DFT results

SnZnSSe (R3m), sheet, 3 layers
functional: HSE06@PBE
computed band gap: 1.5 eV

In2 Na3 S6 Y1 (C2/m)
functional: LDA
energy of formation: -1.3 eV per atom

Ir1 Mn3, (0001)-oriented film, thickness ~8 Å, Mg replacing the outermost Mn atoms
functional: LDA
density of states within about 0.2 eV of the Fermi level: 0.916 states/eV per atom

Ti2CSn MAX phase
functional: PBEsol
density of states within about 0.4 eV of the Fermi level: 0.478 states/eV per atom

Cr1 Ga2 Nb5 (P-4m2)
functional: PBEsol
density of states within about 0.4 eV of the Fermi level: 1.118 states/eV per atom
spin polarisation near the Fermi level: -15.95 %
largest spin moment on one atom: 1.404 μB
energy of mixing from Cr3Ga and Nb3Ga in the Pm-3n structure: 47.12 meV/atom

Ga1 In1 S1 Se1 (P3m1), Br_S center (next to 3 In), site fraction 1/8
functional: PBE+D3(BJ)
remark: doubtful: the moment doesn't fit the electron count, so bands are partly filled on this k-mesh
net spin moment of the cell: 0.555 μB
largest spin moment on one atom: 0.051 μB

In2 S1 Se1 (Pm), two-dimensional crystal, 1L
functional: PBE+D3(BJ)
remark: doubtful
hole mass (harmonic mean over directions): 3.999 m_e

hafnium(IV) selenide (HfSe2) (P2_1/c), (001) slab, 6.5-Å-thick slab
functional: MACE-MPA-0 (machine-learned potential)
surface energy: 0.2 J/m²

C2 Hf1 Nb1 (Pmmn), V_Hf^× center, 32-atom cell, chemical potentials of the pure elements
functional: PET-OMAD-S (machine-learned potential)
defect formation energy: 7.2 eV

Cd4 Mg1 Se5 (R3m), (11-20) slab, 4.4-Å-thick slab
functional: PBE
surface energy: 0.2 J/m²

Mo4 Ta3 Ti1 (Cmm2)
functional: PBEsol
lattice constant a: 3.186 Å
lattice constant b: 4.575 Å
lattice constant c: 17.79 Å

Mg2TiGeO6 (R3), neutral Mg-on-Ti antisite, 40-atom cell, from the pure elements
functional: optB86b-vdW
remark: doubtful: it includes the strain energy of another functional's geometry
defect formation energy: 6.3 eV

As1 B1 Ga1 Sb1 (R3m), Sb_Ga^× center, 28-atom cell, chemical potentials of the pure elements
functional: MACE-MPA-0 (machine-learned potential)
defect formation energy: 1.2 eV

wurtzite GaP (P63mc), (10-10) surface, 13.3 Å film
functional: PBE
ionization potential: 5.2 eV
measured: GaP (F-43m): ionisation energy = 5.86 eV

L12 ScIr3 (Pm-3m), (111) slab, 6.7-Å-thick slab
functional: PBEsol
mean distance to the nearest neighbour: 2.690 Å
distance between the film's outermost nuclei: 4.651 Å
shortest distance between two atoms: 2.674 Å

Si3 Sn2 (R3m), V_Si^× center (site 6 of 6), 30 atoms per supercell
functional: PBEsol
density of states within about 0.4 eV of the Fermi level: 0.203 states/eV per atom

Co1 Fe1 Ni1 (P3m1)
functional: PBEsol
volume: 11 Å³ per atom

rocksalt aluminium nitride, S_N center, site fraction 1/16
functional: PBEsol
lattice constant a: 4.132 Å
mean distance from the doped site to its 6 nearest neighbours: 2.233 Å
change in volume per atom: 6.303 %

In2 N5 Sc2 Y1 (R3m), Y_In^× center (site 1 of 2), 30-atom cell, chemical potentials of the pure elements
functional: PBE
defect formation energy: -3.9 eV

Al2 As2 Ga1 In1 Sb2 (Fmm2)
functional: PBEsol
remark: doubtful: the gap is so narrow that the bands may be inverted
hole mass (harmonic mean over directions): 0.080 m_e

wurtzite AlAs (P63mc), (10-10) surface, 3.5 Å film
functional: r2SCAN
ionization potential: 5.9 eV
measured: AlAs (F-43m): ionisation energy = 6 eV

cubic barium difluoride, Pb_Ba center, site fraction 1/8
functional: PBEsol
substitution energy: 4.7 eV

Hg1 Mg2 Te5 Zn2 (Cm), Mg_Te^× center (site 1 of 5), 30-atom cell, chemical potentials of the pure elements
functional: LDA
remark: doubtful: it includes the strain energy of another functional's geometry
defect formation energy: 2.7 eV

rubidium tetrachloroplatinate(II) (Rb2PtCl4) (P4/mmm), Bi_Pt center, site fraction 1/4
functional: PBEsol
substitution energy: -0.5 eV

B2 MnHg
functional: PBE
density of states within about 0.4 eV of the Fermi level: 0.611 states/eV per atom
largest spin moment on one atom: 3.816 μB
measured: ordered moment = 3.7 μB (powder, for Mn, neutron diffraction)

Si7Sb (R-3m), far pair
functional: MACE-MPA-0 (machine-learned potential)
interaction energy of the pair (negative for attraction): 0.116 eV

Pb5 Se4 Te1 (R-3m)
functional: r2SCAN
remark: doubtful
hole mass (harmonic mean over directions): 0.121 m_e

In3Ga2Te3Se2 (C2/m)
functional: PBEsol
density of states within about 0.4 eV of the Fermi level: 0.419 states/eV per atom

Co3 Ta1 (R-3m)
functional: PET-OMat-S (machine-learned potential)
volume: 12 Å³ per atom
measured: volume = 12.21 Å³/atom (diffraction)

Au1 Cu1 Ti2 (P4mm), (110) slab, 9.0-Å-thick slab
functional: WC
work function: 4.2 eV

Cu2Al5 (P-1), Si substituting for Al (next to 8 Al and 4 Cu), 1 in 25
functional: WC
density of states within about 0.4 eV of the Fermi level: 0.325 states/eV per atom

Ge9 Si7 (P3m1)
functional: GFN1-xTB (tight binding)
remark: doubtful: the k-points may have missed a band edge, or a crossing of bands
computed widest gap near the Fermi level: 0.260 eV
computed gap between filled and empty levels: 0.260 eV